compound; space group; system; lab value; functional; result
In; Pm-3m; -; In (I4/mmm): volume = 26.14 Å³/atom (diffraction); DFT-PBE; cell volume per atom 29 Å^3/atom
OZn; P42/mnm; -; OZn (phase not stated): band gap = 3.2 eV (near room temperature); DFT (LDA); theoretical VBM–CBM gap 0.8 eV
C3NTi4; R-3m; (0001) in-plane biaxial strain of +0.75%; -; DFT-PBE; "density of states N(E) averaged over approximately EF ± 0.2 eV 0.203 states/eV per atom; strain energy Es 1.927 meV atom⁻¹; direction-averaged in-plane stress σip (positive for tension) 4.306 GPa"
MoVS2Se2; P-6m2; +2.4% biaxial strain in the (0001) plane; -; PBE+D3(BJ); magnetic moment per atom 0.2 Bohr magnetons per atom
hcp Mg; P63/mmc; (11-20) in-plane biaxial strain of -2.4%; -; EAM (force field); lowest zone-center optical phonon frequency (negative if imaginary) 112.7 cm⁻¹
Al3AsP2; P3m1; -; -; DFT-PBEsol; incompressibility 82 GPa
Cu3O4Sn; P2/m; at p = 1.5 GPa; -; hybrid DFT (HSE06); maximum local spin moment 0.740 μB
N3Nb2Ru; I4/mmm; -; -; DFT-PBE; density of states N(E) averaged over approximately EF ± 0.2 eV 0.505 states/eV per atom